Simulation summary

1. calcium bismuth tin oxide CaBi₂SnO₆ [R3̄], biaxially strained by -1.5% in the (0001) plane: DFT (PBE) average electron effective mass 0.55 mₑ
2. ZrPdTe2S2 [P2/m]: rev-vdW-DF2 (remark: doubtful: it includes the strain energy of another functional's geometry) formation energy per atom -0.7 eV atom⁻¹
3. C40 vanadium disilicide [P6₄22]: DFT (PBEsol) volume 13 A^3/atom [observed: volume 12.82 Å³/atom (diffraction)]
4. rocksalt scandium monoantimonide: DFT (r2SCAN) D_calc 5.419 g/cm3, average nearest-neighbor distance 2.945 angstrom, cell parameter a 5.890 angstrom, average nearest-neighbor distance at the 6-coordinate Sb site 2.945 angstrom [observed: a = 5.859 Å (NaCl type)]
5. intermetallic Ti₆CoCu [P6̄m2]: WC magnetic moment 0.0 μB/atom
6. In2Al4As4BiP [P3m1], at 3 GPa: DFT (r2SCAN) (V − V_0)/V_0 -4.317 %
7. scandium lead titanium oxide Sc₂PbTiO₆ [Pmn2₁]: MACE-MPA-0 (machine-learned potential) G_H 59.14 GPa, Young's modulus E in the Hill approximation 153.7 GPa
8. zinc-blende BP [F-43m]: GFN1-xTB (tight binding) polycrystalline P-wave velocity 10.88 km s⁻¹, shear sound speed (polycrystalline) 6.824 km s⁻¹, Debye temperature from elastic constants 977.9 K [observed: Debye temperature 980 K (sphalerite, approximate)]
9. intermetallic Pt₅Rh₃ [I4/mmm]: DFT (PBEsol) volume 14 A^3/atom
10. zirconium vanadium fluoride ZrVF₆ [Fm3̄m]: DFT (r2SCAN) largest on-site spin moment 2.655 μB
11. Heusler TiRu2Al [Fm-3m]: DFT (r2SCAN) density of states N(E) averaged over approximately E_F ± 0.2 eV 0.858 states/eV per atom, average Fermi velocity 3.433 10⁵ m/s
12. hafnium zirconium niobium oxide HfZr₂NbO₈ [Pmm2], biaxially strained by +3.6% in the (001) plane: DFT (PBE) energy difference ΔE with respect to the unstrained lattice 46.36 meV per atom, mean in-plane stress (negative in compression) 17.70 GPa
13. lutetium orthoniobate [P4̄m2], pressurized to 8 GPa: MACE-MPA-0 (machine-learned potential) volume 11 A^3/atom
14. PbSnSSe [Pmm2], -1.5% uniaxial strain along [001]: DFT (PBEsol) cell parameter a 4.212 angstrom, cell length b 5.918 angstrom, cell length c 4.212 angstrom, D_calc 6.912 g/cm3, average nearest-neighbor distance 2.860 angstrom, shortest Se nearest-neighbour distance 2.956 angstrom
15. GeSiO₄ [Cmmm]: DFT (r2SCAN) volume 9 A^3/atom
16. Cd₄SSeTe₂ [R3m], biaxially strained by +1.5% in the (0001) plane: DFT (PBE) (0001) out-of-plane strain -1.172 %